DFT results

ordered Mg$_{0.25}$Zn$_{0.75}$O (space group No. 160), (10$\bar{1}$0) plane strained biaxially by -1% by DFT (PBE) => cell length c 31.63 Å, ρ 4.834 g/cc, average distance from each atom to its closest neighbor 1.990 Å, d$_{min}$(Mg–first shell) 1.980 Å, maximum distance from Mg to its first-shell neighbors 1.984 Å, relative change in the (10$\bar{1}$0) interplanar spacing 1.021 %
BST50 (space group No. 123), [100] axis strained uniaxially by -1.2% by DFT (r2SCAN) => cell length c 3.960 Å, ρ 5.645 g/cc, average distance from each atom to its closest neighbor 2.129 Å, d$_{min}$(Ba–first shell) 2.762 Å, maximum distance from Ba to its first-shell neighbors 2.812 Å, average lateral strain 0.280 %
Ti$_5$Co$_{11}$ (space group No. 99), (100) plane strained biaxially by -0.8% by DFT (PBEsol) => cell length c 13.89 Å, ρ 8.057 g/cc, average distance from each atom to its closest neighbor 2.440 Å, d$_{min}$(Ti–first shell) 2.381 Å, maximum distance from Ti to its first-shell neighbors 2.789 Å, relative change in the (100) interplanar spacing 1.011 %
Nb$_5$N$_6$ (space group No. 193), (10$\bar{1}$0) plane strained biaxially by -1% by DFT (PBE) => cell length c 10.30 Å, ρ 7.506 g/cc, average distance from each atom to its closest neighbor 2.140 Å, d$_{min}$(N–first shell) 2.126 Å, maximum distance from N to its first-shell neighbors 2.199 Å, relative change in the (10$\bar{1}$0) interplanar spacing 0.694 % [measured: unstrained Nb5N6 (P63/mcm): a = 5.193, c = 10.38 Å (diffraction)]
In3AlO6 (space group R3), -2% biaxial strain in the (10-10) plane by DFT-LDA => cell length c 13.65 Å, ρ 7.047 g/cc, average distance from each atom to its closest neighbor 1.960 Å, d$_{min}$(O–first shell) 1.870 Å, maximum distance from O to its first-shell neighbors 2.276 Å, relative change in the (10$\bar{1}$0) interplanar spacing 1.787 %
Sr$_2$ZrTiO$_6$ (space group No. 87), (110) plane strained biaxially by -1.5% by DFT (PBEsol) => cell length c 7.963 Å, ρ 5.451 g/cc, average distance from each atom to its closest neighbor 2.080 Å, d$_{min}$(O–first shell) 1.931 Å, maximum distance from O to its first-shell neighbors 2.090 Å, relative change in the (110) interplanar spacing 0.959 %
Pt6GeSi2 (space group P31m), +0.75% biaxial strain in the (0001) plane by DFT (PBEsol) (remark: doubtful: the cell's symmetry or starting geometry may have kept it from a lower structure) => cell length c 3.456 Å, ρ 16.32 g/cc, average distance from each atom to its closest neighbor 2.432 Å, d$_{min}$(Si–first shell) 2.364 Å, maximum distance from Si to its first-shell neighbors 2.364 Å, relative change in the (0001) interplanar spacing -1.040 %
SrAuBi (space group No. 194), (10$\bar{1}$0) plane strained biaxially by +0.5% by DFT (PBE) => cell length c 8.943 Å, ρ 8.809 g/cc, average distance from each atom to its closest neighbor 3.081 Å, d$_{min}$(Bi–first shell) 2.827 Å, maximum distance from Bi to its first-shell neighbors 2.831 Å, relative change in the (10$\bar{1}$0) interplanar spacing -0.340 % [measured: unstrained SrAuBi (P63/mmc): a = 4.792, c = 8.674 Å (295 K, X-ray diffraction)]
YSc$_4$Al$_2$N$_7$ (space group No. 107), (100) plane strained biaxially by -0.8% by DFT (PBE) => cell length c 30.92 Å, ρ 4.439 g/cc, average distance from each atom to its closest neighbor 2.103 Å, d$_{min}$(N–first shell) 2.006 Å, maximum distance from N to its first-shell neighbors 2.432 Å, relative change in the (100) interplanar spacing 0.410 %
Cd$_3$B$_2$Sn$_3$C$_2$ (space group No. 187) by DFT (PBE) (remark: doubtful) => cell length c 14.15 Å
ordered ZnSe$_{0.4}$Te$_{0.6}$ (space group No. 160), (10$\bar{1}$0) plane strained biaxially by +2% by DFT (PBE) => cell length c 53.00 Å, ρ 5.183 g/cc, average distance from each atom to its closest neighbor 2.585 Å, d$_{min}$(Te–first shell) 2.646 Å, maximum distance from Te to its first-shell neighbors 2.710 Å, relative change in the (10$\bar{1}$0) interplanar spacing -1.453 %
tetragonal barium titanate, [100] axis strained uniaxially by +0.5% by DFT (r2SCAN) => cell length c 4.075 Å, ρ 5.973 g/cc, average distance from each atom to its closest neighbor 2.097 Å, d$_{min}$(Ti–first shell) 1.845 Å, maximum distance from Ti to its first-shell neighbors 2.005 Å, average lateral strain -0.185 % [measured: unstrained BaTiO3 (P4mm): density = 6.04 g/cm³; unstrained BaTiO3 (ferroelectric tetragonal perovskite, P4mm): a = 3.992, c = 4.036 Å (300 K)]